We ran AM05 on cubic TiC and found that its density of states within about 0.2 eV of the Fermi level is 0.151 states/eV per atom, its mean Fermi velocity is 5.638 10⁵ m/s, its Drude plasma energy (mean over directions) is 3.573 eV and its resistivity times mean free path, ρλ (mean over directions) is 23.84 10⁻¹⁶ Ω m². We ran PBEsol on CoPt3Ge2Si2 (P4mm) (on the lattice of CoNi3Ge2Si2) and found that its density of states within about 0.2 eV of the Fermi level is 0.168 states/eV per atom. We ran PBE on 2H-AgNiO2 (No. 194) (cell parameters taken from AuNiO2) and found that its density of states within about 0.2 eV of the Fermi level is 0.522 states/eV per atom, its spin polarisation near the Fermi level is 72.66 % and its largest spin moment on one atom is 0.722 μB. In the lab, unstrained AgNiO2 (2H delafossite, charge-ordered tripled cell, P6322) shows an ordered moment of 1.552 μB (for Ni, 4 K, neutron powder diffraction). We ran LDA on TaV2CN2 (No. 156) and found that its density of states within about 0.2 eV of the Fermi level is 0.530 states/eV per atom. When titanium cobalt aluminum nitride (Ti4CoAlN2) (No. 187) (+1.5% [0001] uniaxial strain) is calculated with PBEsol, the density of states within about 0.2 eV of the Fermi level is 0.742 states/eV per atom, the energy relative to the unstrained cell is 2.337 meV/atom and the uniaxial stress, positive in tension is 4.204 GPa. When tantalum niobium carbide (TaNb4C5) (No. 166) (under biaxial strain of +1.5% in the (0001) plane) is calculated with PBE (remark: doubtful: the k-mesh, or the interpolation on it, may be too coarse), the density of states within about 0.2 eV of the Fermi level is 0.403 states/eV per atom. We ran SCAN on intermetallic Sc3In2Ga3 (No. 187) and found that its density of states within about 0.2 eV of the Fermi level is 0.691 states/eV per atom. We ran PBEsol on titanium vanadium phosphide (TiVP2) (No. 44) (under biaxial strain of +0.8% in the (010) plane) (remark: doubtful: the smearing may have much effect on the result) and found that its density of states within about 0.2 eV of the Fermi level is 0.954 states/eV per atom, its mean Fermi velocity is 1.770 10⁵ m/s and its largest spin moment on one atom is 0.000 μB. We ran PBEsol on bcc Fe (No. 229) (relaxed from bcc) and found that its density of states within about 0.2 eV of the Fermi level is 0.938 states/eV per atom, its mean Fermi velocity is 4.179 10⁵ m/s, its spin polarisation near the Fermi level is 45.52 %, its shear modulus (Hill average) is 106.2 GPa, its Young's modulus (Hill average) is 275.9 GPa and its elastic constant C11 is 331.8 GPa. Measurements on Fe (Im-3m) find a shear modulus of 83 GPa (bcc), a Young's modulus of 211 GPa (ferrite (bcc), 293 K, dynamic technique) and a C11 of 228 GPa (bcc, single crystal, 298 K). When intermetallic Au3Zn3Ga2 (No. 38) is calculated with PBEsol (remark: doubtful), the density of states within about 0.2 eV of the Fermi level is 0.213 states/eV per atom. We ran r²SCAN on B20 PtAl (No. 198) and found that its density of states within about 0.2 eV of the Fermi level is 0.156 states/eV per atom and its melting point is 1676 K. Measurements on it find a melting point of 1827 K. When tin germanide (SnGe) (No. 166) (under biaxial strain of +3% in the (0001) plane) is calculated with PBEsol, the density of states within about 0.2 eV of the Fermi level is 0.201 states/eV per atom, the mean Fermi velocity is 4.855 10⁵ m/s, the energy relative to the unstrained cell is 13.71 meV/atom and the mean in-plane stress, positive in tension is 2.481 GPa.